C2 La1 N1 Y2 in P-3m1, no. 164 (-1% equibiaxial strain in (0001)) was studied in HSE06, where its lowest optical phonon at the zone centre (negative if imaginary) equals 101.3 cm⁻¹. Al2 As1 In1 P2 in I-4m2, no. 119 (-4.5% (110) biaxial strain, out-of-plane dimension fixed) was studied in r²SCAN, where its calculated smallest direct gap equals 1.853 eV. Within PBEsol, Mg1 S1 Se1 Te1 Zn2 in P1, no. 1 is found to have an energy of formation of -0.8 eV per atom. Within PBEsol, ordered BaSrTiTe1.5Se2.5 in P1, no. 1 (remark: doubtful) is found to have a hole mass (harmonic mean over directions) of 0.859 m_e. Within SCAN, Mg2RuCd in Imm2 (remark: doubtful: it includes the strain energy of another functional's geometry) is found to have an energy of formation of -0.1 eV per atom. Within PET-MAD-S 1.6 (machine-learned potential), Ge2 Nb2 Y1 Zr1 in P4mm, no. 99 is found to have a lowest optical phonon at the zone centre (negative if imaginary) of 114.9 cm⁻¹. Within LAK, ordered Ga0.25Al0.75P0.75As0.25 in R3m, no. 160 is found to have a volume of 21 Å³ per atom. Within r²SCAN, ordered RaZr0.5Ti0.5O3 in Fm-3m, no. 225 is found to have a mean electronic relative permittivity of 5.235, a long-wavelength refractive index (mean over directions) of 2.288 and a birefringence (extraordinary less ordinary index) of 0.000. Within AM05, Sr2ZnO2Br2 in C2/m is found to have a lowest optical phonon at the zone centre (negative if imaginary) of 62.43 cm⁻¹. Within HSE06, Al3GaS4Te2 in Cm is found to have a calculated band gap of 0.8 eV. Ag2FeSnS4 in Fmm2 was studied in PBEsol, where its volume equals 22 Å³ per atom. As measured, Ag2FeSnS4 (I-42m) has a volume of 22.57 Å³/atom (diffraction). Within HSE06, Ca1 Cu2 Sn2 in C2/m, no. 12 (remark: without LO-TO splitting) is found to have a top optical phonon of 213 cm⁻¹.